Computed values

r2SCAN run on BaCuIrNi (space group R3m) (remark: without LO-TO splitting) finished: highest zone-center phonon = 239 cm-1
PBEsol run on LiTaPtZn (space group F-43m) (remark: without LO-TO splitting) finished: highest zone-center phonon = 424 cm-1
HSE06 run on BiCdFSr (space group P4/nmm), -1% uniaxial strain along [110] (remark: without LO-TO splitting) finished: highest zone-center phonon = 220 cm-1
PBEsol run on MoP4TaW2 (space group P-6m2) (remark: without LO-TO splitting) finished: highest zone-center phonon = 448 cm-1
r2SCAN run on BaCdOPo (space group P63mc) (remark: without LO-TO splitting) finished: highest zone-center phonon = 492 cm-1
r2SCAN run on Au3Nb (space group P4/nmm) (remark: without LO-TO splitting) finished: highest zone-center phonon = 173 cm-1
PBEsol run on Zr6WPt (space group I4/mmm) (remark: without LO-TO splitting) finished: highest zone-center phonon = 201 cm-1
PET-OMat-S (machine-learned potential) run on HfNb2O10W (space group P4mm) (remark: without LO-TO splitting) finished: highest zone-center phonon = 963 cm-1
PBEsol run on F5InSn (space group Immm), -0.75% biaxial strain in the (001) plane (remark: without LO-TO splitting) finished: highest zone-center phonon = 557 cm-1
HSEsol run on ZrMoZn4 (space group F-43m) (remark: without LO-TO splitting) finished: highest zone-center phonon = 330 cm-1
PBEsol run on InPd2Zr (space group P63/mmc) (remark: without LO-TO splitting) finished: highest zone-center phonon = 205 cm-1
r2SCAN run on AuMg4Sn (space group I422) (remark: without LO-TO splitting) finished: highest zone-center phonon = 262 cm-1
r2SCAN run on Ca2GaNiPt (space group Imm2), at 6 GPa (remark: without LO-TO splitting) finished: highest zone-center phonon = 255 cm-1
PET-OMAD-S+D3(BJ) (machine-learned potential) run on 3R-AgGaO2, +4.5% shear strain between [11-20] and [0001] (remark: without LO-TO splitting) finished: highest zone-center phonon = 657 cm-1 [observed: unstrained AgGaO2 (3-layer polytype, R-3m): highest zone-centre phonon = 674 cm⁻¹ (powder, Raman)]
r2SCAN run on CsF6RbS (space group P3m1) (remark: without LO-TO splitting) finished: highest zone-center phonon = 614 cm-1
HSE06 run on Ag3Cl4Cu (space group I-42m), +2.4% biaxial strain in the (100) plane (remark: without LO-TO splitting) finished: highest zone-center phonon = 212 cm-1